Simulation summary

TiCrMn (space group I4mm)
functional: optB86b-vdW
mean density of states in a window of roughly ±0.4 eV centred on E_F: 0.667 states/eV per atom

Mn₂Ta₄VW (space group P4/mmm, #123), 1:1 superlattice
functional: DFT (LDA)
mean density of states in a window of roughly ±0.4 eV centred on E_F: 0.731 states/eV per atom

Zn4S2SeTe (space group I-4)
functional: Stillinger-Weber (force field)
Voigt–Reuss–Hill shear modulus: 34.96 GPa
E_VRH: 91.80 GPa
elastic constant C11: 117.4 GPa
elastic constant C12: 63.44 GPa
elastic constant C13: 64.17 GPa
elastic constant C33: 117.6 GPa

CdSSe₂ (space group C2/m, #12)
functional: DFT (LDA)
E_f: -0.16 eV atom⁻¹

As₂Cd (space group I4₁22, #98)
functional: DFT (r2SCAN)
E_f: -0.15 eV atom⁻¹
experimental value: formation enthalpy = -23.4 kJ/mol (emf of a molten-salt cell)

Cu₂LuScSi₂ (space group P6̄m2, #187), 2:2 superlattice
functional: SevenNet-0 (machine-learned potential)
Voigt–Reuss–Hill shear modulus: 37.17 GPa
E_VRH: 98.94 GPa
polycrystalline Poisson's ratio ν (Hill average): 0.331
polycrystalline longitudinal elastic wave velocity v_l: 4.699 km s⁻¹
v_t (polycrystal): 2.362 km s⁻¹
Debye temperature Θ_D from the average sound velocity: 308.2 K

CoPt₂ (space group I4/mmm, #139)
functional: DFT (r2SCAN)
crystallographic density D_x: 17.70 g/cm³
average nearest-neighbour interatomic distance: 2.633 angstrom
lattice parameter a: 2.711 angstrom
length of lattice vector c: 11.47 angstrom
Co–neighbour distance averaged over the 12 closest atoms: 2.659 angstrom

Al₄Cu (space group C2/m, #12)
functional: PET-OMAD-S (machine-learned potential)
bulk modulus B: 89 GPa

CaCdGa3 (space group I-4m2)
functional: DFT (r2SCAN)
volume per atom: 20.9 A^3/atom

Cu₂HgSbSe₄ (space group I4̄2m, #121)
functional: DFT (r2SCAN)
volume per atom: 25.4 A^3/atom

CaPb₂Se₃ (space group Immm, #71)
functional: TASK
effective mass of electrons: 0.25 m0

AlGaSSe, sheet, bilayer, 0° twist, Se atop S
functional: HISS
remark: doubtful
ionization energy: 5.71 eV